Calculated properties

Ru3Co2Ni (space group No. 164), at the lattice parameters of Fe3Co2Ni / LDA / net magnetic moment 0.00 μB per atom
TaNbP2 (space group No. 51) / PBEsol / lowest optical phonon at the zone centre (negative if imaginary) -43.04 cm⁻¹
Mn3Pt (space group Pm-3m) / PET-OMat-S (machine-learned potential) (remark: not the ground state) / shear modulus (Hill average) 86.16 GPa / Young's modulus (Hill average) 227.1 GPa / elastic constant C11 281.7 GPa / elastic constant C12 170.4 GPa / elastic constant C44 115.5 GPa / Poisson's ratio (Hill average) 0.318
Na2S (space group P63/mmc) / MACE-MPA-0 (machine-learned potential) / volume 20.9 Å³ per atom [lab value: Na2S (Fm-3m): volume = 23.39 Å³/atom (diffraction)]
Mg2Pd3O8 (space group No. 186), +1.12% [1-100]/[0001] shear strain / PBE0@PBE / theoretical smallest direct gap 3.213 eV
Co2PtNi (space group No. 65) / PBE / formation energy -0.03 eV per atom
Zn2Hg4S3Te3 (space group No. 156) / PET-MAD-S 1.6 (machine-learned potential) / volume 28.2 Å³ per atom
GaAlN2 (space group No. 156), (0001) in-plane biaxial strain of -3% / HSE06@PBE / theoretical smallest direct gap 4.335 eV